First-principles data

SiSn in Cm, at 1.5 GPa by HSE06 -> volume 26.2 Å3/atom
InGaAlVAs4 in Pm, #6, +1.6% uniaxial strain along [100] by SevenNet-0 (machine-learned potential) (remark: without LO-TO splitting) -> highest Γ-point phonon frequency 287 1/cm
HfTaNi6 in P-6m2 by PET-OMat-S (machine-learned potential) -> arithmetic mean of the Voigt and Reuss shear moduli 87.51 GPa, VRH Young's modulus 229.9 GPa, elastic constant C11 338.4 GPa, elastic constant C12 145.6 GPa, elastic constant C13 134.4 GPa, elastic constant C33 345.9 GPa
AgAlSnS4 in I-4, #82, +1.6% biaxial strain in the (001) plane, other dimensions held by r2SCAN (remark: without LO-TO splitting) -> highest Γ-point phonon frequency 440 1/cm
Cu3VS2Te2 in Cmm2, #35 by r2SCAN (remark: without LO-TO splitting) -> highest Γ-point phonon frequency 435 1/cm
K2PbBr4 in C2/m by PET-MAD-S 1.6 (machine-learned potential) -> formation enthalpy -1.70 eV per atom
PdCu5 in Cmmm, #65 by HISS -> calculated band gap E_g 0.00 eV
SrYAuS3 in Cmcm, #63 by PBEsol -> v_t (polycrystal) 1.735 km/s, θ_D^el 207.9 K
SrCu2Al in P63/mmc, #194 by PET-OMat-S (machine-learned potential) (remark: without LO-TO splitting) -> highest Γ-point phonon frequency 308 1/cm
SrNi2Sb2 in P-3m1, #164 by HSE06 -> calculated band gap E_g 0.00 eV
SnC7Si4 in P1, #1 by GFN1-xTB (tight binding) -> θ_D^el 446.2 K
NbCoNiSi2 in F222 by AM05 -> DOS within ~0.4 eV of E_F 0.648 states/eV per atom, spin polarization near E_F 0.77 %, highest spin magnetic moment among all atomic sites 0.095 μ_B
LuScTa2O8 in I-4m2, #119 by MACE-MPA-0 (machine-learned potential) -> min. optical phonon freq. at Γ (imag. as negative) -73.52 1/cm
Y2SbO2 in I4/mmm by LDA+U -> DOS within ~0.2 eV of E_F 0.132 states/eV per atom
TaSi3Ge4 in R3m, #160 by PBEsol -> volume 21.9 Å3/atom
Sr5Te3SSe in Cm, #8 by PBEsol -> bulk modulus B_0 40 GPa
Mg2SeS in P-4m2, 4 + 4 superlattice by LAK -> volume 24.5 Å3/atom
Ga3AlN2As2 in Cmm2, #35 by PET-OMAD-S (machine-learned potential) -> volume 16.2 Å3/atom
rock-salt TiN in Fm-3m by LDA -> DOS within ~0.2 eV of E_F 0.397 states/eV per atom, average Fermi velocity 7.330 10⁵ m/s, direction-averaged ω_p 7.960 eV, directionally averaged resistivity–mean free path product 5.911 10⁻¹⁶ Ω m²; vs expt.: plasma energy 7 eV
orthorhombic silicon diselenide by r2SCAN+D3(BJ) -> volume 28.0 Å3/atom; vs expt.: volume 28.28 Å³/atom (diffraction)
KSrBiI6 in P312, #149 by LDA -> volume 43.6 Å3/atom
Mg6PtIn2 in P-62m, #189 by r2SCAN -> formation enthalpy -0.35 eV per atom
Mn2FeSi in F-43m, #216 by PET-OMat-S (machine-learned potential) (remark: not the ground state) -> arithmetic mean of the Voigt and Reuss shear moduli 135.3 GPa, VRH Young's modulus 337.7 GPa, elastic constant C11 367.4 GPa, elastic constant C12 151.5 GPa, elastic constant C44 157.3 GPa, Poisson's ratio from the Hill-averaged bulk and shear moduli 0.248
Ca2La2Ir in P4/mmm, #123 by r2SCAN (remark: doubtful) -> bulk resistivity × MFP, c direction 28.44 10⁻¹⁶ Ω m²